YInAlN3 (space group P21), +3.6% shear, axes [100] and [010] by mBJ -> calculated electronic band gap 3.15 eV
rutile CuF2 (space group P42/mnm), under biaxial strain of -2.4% in the (001) plane by DFT-PBEsol -> ε_zz (z normal to the (001) plane) 2.969 %
MgNiO2 (space group R-3m) by DFT-PBEsol (remark: without LO-TO splitting) -> top zone-centre optical mode 531 cm^-1
Ga2NSb (space group P-4m2) by DFT-PBEsol -> crystal density 6.218 g cm⁻³, mean NN distance 2.225 Å, lattice parameter a 3.125 Å, unit-cell parameter c 7.528 Å, ⟨d_NN⟩ (Sb site, 4-fold coordination) 3.014 Å
Cs2MnS2 (space group Ibam), +1.5% uniaxial strain along [001], other dimensions held by DFT-PBEsol -> magnetization M 1.00 μ_B/atom
InAlO3 (space group Cc) by GW (G0W0 from PBE) -> calculated electronic band gap 4.08 eV
zinc blende AlAs by DFT-PBE -> V/N 23.5 Å^3/atom; vs experimental value: volume 22.67 Å³/atom (diffraction)
FePt3B4 (space group Cm) by DFT-PBEsol -> V/N 10.0 Å^3/atom
Ca2NdIn (space group Fm-3m) by MACE-MPA-0 (machine-learned potential) -> frequency of the lowest Γ-point optical mode (negative values denote imaginary frequencies) 60.94 cm^-1
MgCo6Ge6 (space group P6/mmm) by DFT-r2SCAN -> V/N 12.8 Å^3/atom; vs experimental value: volume 13.27 Å³/atom (diffraction)
C11b WSi2 by PET-MAD-S 1.6 (machine-learned potential) (remark: without LO-TO splitting) -> top zone-centre optical mode 447 cm^-1; vs experimental value: WSi2 (I4/mmm): highest zone-centre phonon 450 cm⁻¹ (film, Raman scattering)
wurtzite CuCl, under biaxial strain of +1% in the (0001) plane by PW91 (remark: without LO-TO splitting) -> top zone-centre optical mode 240 cm^-1; vs experimental value: unstrained CuCl (F-43m): highest zone-centre phonon 173 cm⁻¹ (single crystal, 80 K, Raman)
Ga5AlN6 (space group Cm) by PET-OMAD-S (machine-learned potential) -> elastic-constant Debye temperature T_D 632.8 K
ordered WSe0.5Te1.5 (space group Imm2) by DFT-PBE (remark: doubtful: it includes the strain energy of another functional's geometry) -> E_form -0.11 eV atom⁻¹
B20 CoSi by PET-OMAD-S (machine-learned potential) (remark: without LO-TO splitting) -> top zone-centre optical mode 435 cm^-1; vs experimental value: highest zone-centre phonon 423.4 cm⁻¹ (B20 cubic, single crystal, 40 K, inelastic neutron scattering)
Cs4Si3Te3 (space group Fmm2) by DFT-r2SCAN -> lattice parameter a 9.196 Å, cell length b 11.25 Å, unit-cell parameter c 16.77 Å, crystal density 3.826 g cm⁻³, mean NN distance 3.021 Å